DFT results

Crystal & Space group & System & experiment & Method & Remark & Result \\
\hline
CsRb2Ag3BiSb & R3m & - & - & r2SCAN & - & elastic constant C33 31.84 GPa; elastic constant C44 11.79 GPa; Poisson's ratio (Hill average) 0.286; longitudinal speed of sound in a polycrystal 2.335 km/s; transverse speed of sound in a polycrystal 1.277 km/s; elastic Debye temperature 129.0 K \\
ZrSn2S6 & P-31m & P-31m order with 33% unlike pairs & - & PET-OMat-S+D3(BJ) (machine-learned potential) & - & shear modulus (Hill average) 24.10 GPa; Young's modulus (Hill average) 60.45 GPa; elastic constant C11 129.0 GPa; elastic constant C12 36.65 GPa; elastic constant C13 15.62 GPa; elastic constant C33 40.38 GPa \\
CrCo₅ & Amm2 & - & - & MEAM (force field) & - & volume 11.1 Å³/atom \\
Pt₂AlSi & P2₁/m & - & - & LDA & - & density of states within about 0.2 eV of the Fermi level 0.227 states/eV per atom \\
Mn₃CoFe₆Ni₆ & I4mm & +3% uniaxial strain along [001] & - & PBEsol & - & net magnetic moment 1.69 μB/atom \\
Zr₂Sn & P6₃/mmc & - & - & OFR2 & - & volume 21.7 Å³/atom \\
Mn₂Fe₃AlS₈ & R3̄m & - & - & PBEsol & - & formation energy -0.60 eV/atom \\
ZrCo₆P₄ & P6̄m2 & - & - & PBEsol & - & density of states within about 0.4 eV of the Fermi level 0.670 states/eV per atom \\
NiAs-type MoN & - & - & - & optB88-vdW & - & density of states within about 0.2 eV of the Fermi level 0.490 states/eV per atom; mean Fermi velocity 6.686 10⁵ m/s \\
Al5Sc3 & Cmmm & - & - & PBEsol & - & formation energy -0.43 eV/atom \\
Li₂Ge₂Te₃ & C2/m & - & - & PBEsol & - & volume 28.0 Å³/atom \\
CsCl-type CoSi & - & - & - & OFR2 & - & net magnetic moment 0.35 μB/atom \\
Cs₂PoI₆ & Fm3̄m & - & volume = 45.52 Å³/atom (diffraction) & PET-MAD-S 1.6 (machine-learned potential) & - & volume 47.4 Å³/atom \\
La₈Bi₂Te₄SeS & C2/m & - & - & optB88-vdW & - & density of states within about 0.4 eV of the Fermi level 0.480 states/eV per atom \\
C₅H₆N₂O₅ & P1̄ & -1.2% biaxial strain in the (001) plane & - & r2SCAN+D3(BJ) & - & longest distance from C to its first shell of neighbours 1.496 Å; strain normal to the (001) plane 1.159 % \\
TiNi₅ & Cmmm & - & - & MEAM (force field) & - & lowest optical phonon at the zone centre (negative if imaginary) 150.8 cm⁻¹ \\
Pd2CuIn & Fm-3m & - & - & BEEF-vdW & - & density of states within about 0.2 eV of the Fermi level 0.416 states/eV per atom; mean Fermi velocity 8.005 10⁵ m/s \\
CH7N7O4 & Pc & -3% biaxial strain in the (001) plane, other dimensions held & - & HSE06+D3(BJ) & doubtful: the cell isn't fully relaxed & computed smallest direct gap 3.859 eV; hole mass (harmonic mean over directions) 4.711 m_e; energy relative to the unstrained cell 1.922 meV/atom; mean in-plane stress, positive in tension -1.206 GPa \\
C14H4Cl6N4 & P-1 & - & - & HSE06+D3(BJ) & - & volume 13.8 Å³/atom \\
V₃WCN₂ & Imm2 & -2.4% biaxial strain in the (010) plane & - & PBEsol & - & volume 9.4 Å³/atom \\
K₂HgSiSe₄ & I4̄2m & on the lattice of K2HgGeSe4 & - & PBEsol & - & elastic Debye temperature 165.6 K \\
Fe₉Co₂Pt & P4/mmm & - & - & r2SCAN & - & lowest optical phonon at the zone centre (negative if imaginary) 118.4 cm⁻¹ \\
InB₂ & P6/mmm & - & - & r2SCAN & - & formation energy 0.53 eV/atom \\
TiSi2-type RuAl₂ & - & -2% biaxial strain in the (001) plane & - & HSE12 & - & computed smallest direct gap 1.990 eV \\